{"compound": "hexagonal SiO2", "space_group": "P6322", "system": "+1.12% shear strain between [11-20] and [1-100]", "method": "HSE06 hybrid DFT", "calculated minimum vertical band gap [eV]": 7.338, "E_strain [meV per atom]": 0.337, "stress in shear [GPa]": 0.596, "measured": "unstrained SiO2 (P42/mnm): optical gap 8.75 eV (single crystal, 290 K, optical absorption threshold)"}
{"compound": "rhombohedral InBiSb2S6", "space_group": "R3m", "method": "HSE06+D3(BJ)", "calculated minimum vertical band gap [eV]": 0.968}
{"compound": "YTlSnI6", "space_group": "P312", "system": "on the lattice of YTlGeI6", "method": "HSE06 hybrid DFT", "calculated minimum vertical band gap [eV]": 3.428}
{"compound": "NbFeSb", "space_group": "F-43m", "system": "-3% biaxial strain in the (001) plane, other dimensions held", "method": "DFT-LDA", "calculated minimum vertical band gap [eV]": 1.242}
{"compound": "SrMgSeTe", "space_group": "R3m", "method": "HSE06 hybrid DFT", "calculated minimum vertical band gap [eV]": 2.600}
{"compound": "cubic Hf2Sc2O7", "space_group": "Fd-3m", "method": "DD-RSH-CAM", "calculated minimum vertical band gap [eV]": 4.777}
{"compound": "CsCl-type H4NF", "method": "DFT (PBEsol)", "calculated minimum vertical band gap [eV]": 6.663}
{"compound": "rhombohedral BiTaLi2O6", "space_group": "R3", "system": "+1% biaxial strain in the (0001) plane", "method": "M06-HF", "calculated minimum vertical band gap [eV]": 9.563}
{"compound": "rhombohedral Al3GaBP5", "space_group": "R3m", "system": "+2% biaxial strain in the (0001) plane", "method": "r2SCAN meta-GGA", "calculated minimum vertical band gap [eV]": 1.022}
{"compound": "rhombohedral ZnMgLi2N2", "space_group": "R3m", "system": "+4.5% shear strain between [11-20] and [1-100]", "method": "r2SCAN+D4", "calculated minimum vertical band gap [eV]": 1.847}
{"compound": "tetragonal ZrSc2ZnN4", "space_group": "I-4", "method": "mTASK", "calculated minimum vertical band gap [eV]": 4.056}
{"compound": "triclinic In2YCsI4Br2", "space_group": "P1", "system": "+1% uniaxial strain along [001]", "method": "GW (G0W0@r2SCAN)", "calculated minimum vertical band gap [eV]": 4.026}
{"compound": "tetragonal GaKMg2S4", "space_group": "I-42m", "system": "on the lattice of Mg2AgGaS4", "method": "r2SCAN meta-GGA", "calculated minimum vertical band gap [eV]": 3.770}
{"compound": "tetragonal AlGaCu2S4", "space_group": "I-42m", "method": "HSE06 hybrid DFT", "calculated minimum vertical band gap [eV]": 2.196}
{"compound": "monoclinic Ga3AlSbAs3", "space_group": "Pm", "method": "B1WC", "calculated minimum vertical band gap [eV]": 0.959}
{"compound": "orthorhombic Ga3InN4", "space_group": "Pmm2", "system": "at 4 GPa", "method": "HSEsol", "calculated minimum vertical band gap [eV]": 2.103, "measured": "In0.25Ga0.75N (alloy, wurtzite, P63mc): band gap 2.71 eV (film, spectroscopic ellipsometry)"}